crystal & symmetry & system & functional & remark & computed band gap [eV] & experiment \\
\hline
Hf3ZrN3 & R3m & - & HSE06 hybrid DFT & - & 0.0 & - \\
(110) TiHg surface & P4/mmm & 12.7 Å thick & DFT (PBEsol) & doubtful & 0.0 & - \\
(11-20) TaAlN2 surface & P3m1 & 9.3 Å thick & HSEsol & doubtful & 0.5 & - \\
(10-10) La2Cu3Al surface & P63/mmc & 4.8 Å thick & HSE06 hybrid DFT & - & 0.0 & - \\
(010) SnGe4Si surface & Cm & 6.1-Å-thick slab passivated with hydrogen & HSE12s & - & 2.0 & - \\
Co2NiAl5 & I4mm & - & HSE06 hybrid DFT & - & 0.0 & - \\
beta-SrHN & - & - & vdW-DF-cx & - & 1.9 & - \\
(100) HfGeO4 surface & P-421m & 4.6 Å thick & r2SCAN meta-GGA & - & 3.4 & - \\
Ti5RuFe4 & P4/mmm & - & HSE06 hybrid DFT & - & 0.0 & - \\
ordered Mg0.375Zn0.625O & Pm & - & HSE06 hybrid DFT & - & 3.0 & - \\
ScInGa2N4 & C2/m & (010) surface, 6.3 Å film & HSE06 hybrid DFT & - & 1.2 & - \\
(001) Rh2Pt3 surface & I4/mmm & 9.7 Å thick & AM05 & - & 0.0 & - \\
(11-20) 3R-ScCuO2 surface & - & 8.0 Å thick & HSE06 hybrid DFT & - & 3.5 & bulk ScCuO2 (3-layer polytype, R-3m): optical gap 3.88 eV (powder, UV-vis absorption spectra) \\
(100) Mn2Fe5Co surface & I4mm & 3.9 Å thick & HSE06 hybrid DFT & - & 0.0 & - \\
H2AlCl5 & P1 & - & DFT-LDA & - & 5.1 & - \\
InAl4P3Sb2 & R3m & (11-20) surface, 4.1 Å film & HSE06 hybrid DFT & - & 2.5 & - \\
Cu2SnS3 & Cmc21 & (110) surface, 11.4 Å film & DFT (PBEsol) & - & 0.3 & - \\
MnP-type IrSi & - & - & SOGGA & - & 0.0 & - \\
(010) MnPt5Ni6 surface & Cmmm & 16.8 Å thick & GAM & - & 0.0 & - \\
(001) IrInO4 surface & P21/c & 5.2 Å thick & TASK & - & 0.3 & - \\
WSnTe4 & P1 & - & HSEsol & - & 0.0 & - \\
(110) MgZrPdZn surface & F-43m & 9.2 Å thick & HISS & - & 0.0 & - \\
CdAlInO4 & Imma & - & TPSS & - & 1.6 & - \\
Y3Ru2Au & P4/mmm & - & MS0 & - & 0.0 & - \\
Hf2NiGeSi & C2/m & - & DFT (PBEsol) & - & 0.0 & - \\
Ni3AuPb6 & C2/m & - & HSEsol & - & 0.0 & - \\
Ca5PdAu4 & - & (110) film, about 8 Å thick, with Cu for the outermost Au & HSEsol & - & 0.0 & - \\
Al2InSb3 & Cmc21 & - & PBEsol0 & - & 2.0 & - \\
Ba3Pd2PtMn3Ga3 & Cm & - & HSE06 hybrid DFT & - & 0.0 & - \\
SrCaY4O8 & Amm2 & - & DD-PBE0 & - & 5.3 & - \\
(101) RhNi2Zn3 surface & P4/mmm & 8.3 Å thick & r2SCAN meta-GGA & - & 0.0 & - \\
(110) TiV2 surface & I4/mmm & 10.7 Å thick & HSEsol & - & 0.0 & - \\